First-principles data

1. gold iodide AuI7 (P-1), 197Au Mössbauer resonance: r2SCAN+rVV10 nuclear quadrupole splitting of Au 1.18 mm/s, Vzz at the Au nucleus 9.75 ×10²¹ V/m², EFG asymmetry parameter η at the Au site 0.97
2. Pd-Pt-Ga compound Pd3Pt2Ga2 (C2/m): r²SCAN Vzz at the Pt nucleus 11.3 ×10²¹ V/m², EFG asymmetry parameter η at the Pt site 0.14
3. rubidium copper fluoride RbCu4F8 (C2/m): HSE max abs(m) in Cu atomic spheres 0.69 μ_B
4. copper(III) oxide (Fdd2), vanadium dopant on a Cu site, in equilibrium with the phases into which the crystal would decompose: r2SCAN with HSE06 band edges (remark: further charges may be stable) formation energy ΔEf with the Fermi level at the center of the bandgap -0.03 eV
5. Ba2NpSe2S2 (I4/mmm): r2SCAN+rVV10 energy above the hull (EAH) 22 meV per atom
6. Ti-Nb-Fe compound Ti2NbFe3 (P4/mmm): r2SCAN with spin–orbit coupling magnetocrystalline anisotropy K -0.20 MJ/m³, anisotropy energy E_ani -0.035 meV per magnetic atom
7. rubidium actinium uranium telluride Rb2AcUTe4 (P2/m): r2SCAN+rVV10 calculated electronic band gap Eg with SOC included 0.29 eV
8. V-Fe-Pd compound VFe2Pd (P4/mmm): r2SCAN with spin–orbit coupling orbital moment of Fe for c-axis magnetisation 0.055 μ_B, Fe orbital moment for magnetization along the a axis 0.050 μ_B, Pd orbital moment for magnetization along the a axis 0.012 μ_B
9. chalcopyrite copper gallium sulfide (I-42d): GW (G0W0 from r2SCAN) calculated direct gap Eg^dir 2.16 eV, calculated electronic band gap Eg with SOC included 2.15 eV, calculated lowest direct energy gap with spin–orbit effects 2.15 eV; vs experiment: band gap 2.33 eV, band gap 2.5 eV (10 K, free-exciton photoluminescence)
10. lanthanum scandium indium oxide La2ScInO6 (P2_1/c), hole carriers: r2SCAN with spin–orbit coupling thermoelectric power (TEP) at room temperature with doping of 1e+21 per cubic centimetre 96 μV/K
11. europium thioaluminate (Cccm): r2SCAN with spin–orbit coupling Eu orbital moment for magnetization along the a axis -0.010 μ_B, μ_orb of Eu (spins ∥ b) -0.004 μ_B
12. radium strontium manganese oxide RaSrMn2O6 (P6_3/mmc): r2SCAN with spin–orbit coupling Mn orbital moment for magnetization along the a axis -0.012 μ_B
13. lutetium niobate (C2/m), at 300 K: r²SCAN median group velocity of heat-carrying phonons along the direction of highest thermal conductivity 2.4 km s⁻¹, median relaxation time of heat-carrying phonons along the highest-κ direction 2.2 ps
14. Hf2Co3 (Cmce): r2SCAN with spin–orbit coupling μ_orb of Hf (spins ∥ b) -0.012 μ_B
15. Cu6Hg3Sb4S12 (R3): r²SCAN Vzz at the Hg nucleus 9.07 ×10²¹ V/m², EFG asymmetry parameter η at the Hg site 0.52, magnitude of e²qQ/h at the Hg site 84.9 MHz, highest-frequency Hg NQR line 44.3 MHz
16. titanium vanadium sulfide TiVS3 (R-3): r2SCAN with spin–orbit coupling local orbital moment on V with [1 0.03 0] as the spin quantisation axis -0.023 μ_B
17. Ba2CoO6Sb (C2/m): r2SCAN+U electron band mass 31.00 mₑ
18. KLi3Pa2S6 (C2/m): r²SCAN Pa-site μ_spin magnitude (incl. SOC) 0.79 μ_B, total ms (with SOC) 1.84 μB per formula unit
19. pyrite-type platinum diphosphide, P monovacancy (VP): DD-RSH-CAM (−2/−3) charge transition level above the VBM 1.12 eV, (−2/−3) charge transition level below the CBM 0.27 eV
20. lithium protactinium oxide LiPa4O10 (I4/m): HSE max abs(m) in Pa atomic spheres 0.43 μ_B
21. keutschite (AgAsCu2S4), native S interstitial (S_i): HSE (+1/0) charge transition level above the VBM 0.32 eV, (+1/0) charge transition level below the CBM 0.88 eV
22. rubidium cerium uranium selenide Rb3Ce3USe8 (R-3m): r2SCAN+rVV10 distance between the nearest uranium and selenium atoms 2.87 Å, distance between the nearest cerium and selenium atoms 2.98 Å, distance between the nearest rubidium and selenium atoms 3.45 Å
23. barium hafnium nitride BaHfN2 (P4/nmm), native Ba interstitial (Ba_i), in the growth that favours it most: r2SCAN with HSE06 band edges (remark: further charges may be stable) E_f(q = +2, EF = E_VBM) -0.10 eV, E_f(q = +1, EF = E_VBM) 2.17 eV, E_f(q = 0, EF = E_VBM) 4.45 eV
24. strontium indium tantalum oxide Sr2InTaO6 (P2_1/c), In monovacancy (VIn): r2SCAN with HSE06 band edges (+1/0) charge transition level above the VBM 1.37 eV, (+1/0) charge transition level below the CBM 4.47 eV
25. cadmium sulfide (P6_3mc): r2SCAN+rVV10 root-mean-square displacement of Cd along one axis at 298 K 0.140 Å, root-mean-square displacement of S along one axis at 298 K 0.126 Å
26. C (Fd-3m), As on C's site next to P on C's site: r²SCAN (remark: As_C–P_C(-1) is lower with its parts further apart; As_C–P_C(-2) is lower with its parts further apart; at or just beyond a band edge in HSE06) (−1/−2) charge transition level above the VBM 4.79 eV
27. Mg-Ag-Au compound MgAg6Au (P4/mmm): r²SCAN magnitude of e²qQ/h at the Au site 58.9 MHz, highest-frequency Au NQR line 29.4 MHz
28. tetragonal TiAl3(101)/tetragonal Zr2Si(211) stack: r2SCAN+rVV10 (remark: the work of separation and contact potential missed their lab checks) junction contact potential 0.17 eV
29. palladium platinum telluride PdPtTe3 (R-3m): r2SCAN+rVV10 Vzz at the Pd nucleus 0.28 ×10²¹ V/m², magnitude of e²qQ/h at the Pd site 4.54 MHz, highest-frequency Pd NQR line 1.36 MHz, Vzz at the Pt nucleus 7.37 ×10²¹ V/m², EFG asymmetry parameter η at the Pt site 0.00
30. scandium tungsten oxide Sc2WO6 (P4_2/mnm), Sc monovacancy (VSc): r2SCAN with HSE06 band edges (+1/0) charge transition level above the VBM 0.90 eV, (+1/0) charge transition level below the CBM 3.03 eV
31. Cs2LiMn(CN)6 (C2/m): r²SCAN effective electron mass at 18° to the a direction 3.1 mₑ, me* (18° from c*) 3.9 mₑ, electron effective mass along [010] 9.0 mₑ
32. pseudowollastonite-type barium germanate (C2/c), Nd dopant on a Ba site (NdBa), site 8f at 0.09 0.24 0.5, in the growth that favours it most: r2SCAN with HSE06 band edges E_f(q = +1, EF = E_VBM) -2.93 eV, E_f(q = -1, EF = E_VBM) 6.29 eV